Formula & Space group & Case & Method & Remark & Result & measured \\
\hline
CuAu-ordered Ga$_2$SbAs & - & - & LDA & - & shear modulus (Hill average) 36.33 GPa; Young's modulus (Hill average) 91.05 GPa; elastic constant C11 115.7 GPa; elastic constant C12 24.48 GPa; elastic constant C13 44.13 GPa; elastic constant C33 95.81 GPa & - \\
Föppl-structure lithium peroxide & - & +1.6% [11$\bar{2}$0] uniaxial strain & HSE06@PBE & - & calculated band gap 4.23 eV & unstrained LiO (P63/mmc): optical gap 3.0 eV (powder, 295 K, UV/Vis diffuse reflectance) \\
NbMoS2Se2 & P3m1 & -1.6% biaxial strain in the (0001) plane & PBE & - & density of states within about 0.2 eV of the Fermi level 0.458 states/eV per atom & - \\
PdCrO$_3$ & C2/c & - & PBE+U & - & volume 11.4 Å³ per atom & - \\
iron phosphorus trisulfide & C2/m & under biaxial strain of +1.2% in the (001) plane & r²SCAN & not the ground state & largest spin moment on one atom 3.324 μB & unstrained FePS3 (monoclinic layered, C2/m): ordered moment 4.52 μB (single crystal, for Fe, 2 K, single-crystal neutron diffraction) \\
Cs$_6$OI$_4$ & R$\bar{3}$c & - & PBE & - & calculated band gap 1.87 eV & - \\
W2Mo2SeS7 & Cm & +3% biaxial strain in the (100) plane, other dimensions held & PBE+D3(BJ) & - & calculated smallest direct gap 0.931 eV & - \\
CdI2-type cobalt(II) iodide & - & - & rVV10 & not the ground state & lowest optical phonon at the zone centre (negative if imaginary) 63.48 cm⁻¹ & - \\
Cd2SSe & P-4m2 & on the lattice of Hg2SSe & PBEsol & - & mean distance to the nearest neighbour 2.585 Å; mean distance from the Cd site to its 4 nearest neighbours 2.606 Å & - \\
rock-salt SnP & Fm-3m & - & SCAN & without LO-TO splitting & top optical phonon 125 cm⁻¹ & - \\
Ge$_2$STe & P4/mmm & - & CHGNet 0.3.0 (machine-learned potential) & - & volume 24.0 Å³ per atom & - \\
rock salt lanthanum monotelluride & - & - & LDA & - & density of states within about 0.2 eV of the Fermi level 0.564 states/eV per atom; mean Fermi velocity 8.340 10⁵ m/s; shear modulus (Hill average) 23.86 GPa; Young's modulus (Hill average) 64.01 GPa; elastic constant C11 174.5 GPa; elastic constant C12 13.73 GPa & - \\
wurtzite SiGe & - & - & LDA & - & volume 20.9 Å³ per atom & - \\
MgGaAlO$_4$ & Imma & under biaxial strain of +1.5% in the (001) plane & AM05 & - & hole mass (harmonic mean over directions) 1.587 m_e & - \\
CdZnSSe & Pmm2 & - & LDA & - & shear modulus (Hill average) 23.58 GPa; Young's modulus (Hill average) 63.55 GPa; Poisson's ratio (Hill average) 0.348; longitudinal speed of sound in a polycrystal 4.381 km/s; transverse speed of sound in a polycrystal 2.116 km/s & - \\
ZrSi4C5 & P3m1 & - & GFN1-xTB (tight binding) & - & lowest optical phonon at the zone centre (negative if imaginary) 52.72 cm⁻¹ & - \\
CdGaAlSe$_4$ & I$\bar{4}$ & - & LDA & without LO-TO splitting & top optical phonon 377 cm⁻¹ & - \\
spinel-type lithium molybdate & - & - & PBE & - & volume 11.1 Å³ per atom & Li2MoO4 (R-3): volume 13.49 Å³/atom (150 K, diffraction) \\
Ga$_2$BP$_3$ & Imm2 & under biaxial strain of +3% in the (001) plane & RPBE & - & calculated band gap 0.70 eV & - \\
germanium phosphide & - & 2D sheet & PW91 & - & hole mass (harmonic mean over directions) 0.441 m_e & - \\
zinc chromite & I4$_1$/amd & under biaxial strain of +1.5% in the (001) plane & rigid-ion Morse (force field) & - & volume 10.6 Å³ per atom & unstrained ZnCr2O4 (Fd-3m): volume 10.32 Å³/atom (298 K, diffraction) \\
SnSSe & P$\bar{3}$m1 & - & r2SCAN+D3(BJ) & - & bulk modulus 34 GPa & - \\
AgCd$_2$AlS$_4$ & Pmn2$_1$ & under biaxial strain of +2% in the (001) plane & PBE & - & calculated smallest direct gap 1.500 eV & - \\
KMgSb & P4/nmm & on the lattice of KMgBi & AM05 & without LO-TO splitting & top optical phonon 262 cm⁻¹ & - \\
Sc$_2$NiSe$_4$ & Fd$\bar{3}$m & - & PET-OMat-S (machine-learned potential) & not the ground state & energy of formation -1.16 eV per atom & - \\
InGaAlP$_3$ & P3m1 & under biaxial strain of +1% in the (10$\bar{1}$0) plane & PBE & - & energy relative to the unstrained cell 1.915 meV/atom; mean in-plane stress, positive in tension 1.396 GPa & - \\
Al$_2$NP & R3m & - & PBE & without LO-TO splitting & top optical phonon 628 cm⁻¹ & - \\
Ga$_4$P$_2$AsSb & R3m & in the unit cell of In$_4$P$_2$AsSb & MACE-MPA-0 (machine-learned potential) & - & bulk modulus 16 GPa & - \\
HfO2 & P42/nmc & - & HSE06 & - & calculated smallest direct gap 6.377 eV & HfO2 (monoclinic, P21/c): smallest direct gap 5.61 eV (powder, 300 K, diffuse reflectance) \\
rutile-type nickel fluoride & - & under biaxial strain of +1.6% in the (001) plane & PBEsol+U & - & lowest optical phonon at the zone centre (negative if imaginary) 60.43 cm⁻¹ & - \\
Eu$_{12}$Zn$_6$Ge & Im$\bar{3}$ & - & PBE+U & - & lattice constant a 10.82 Å & - \\
Y2Sc2InN5 & R3m & -2.25% uniaxial strain along [0001] & PBE & - & calculated smallest direct gap 1.284 eV & - \\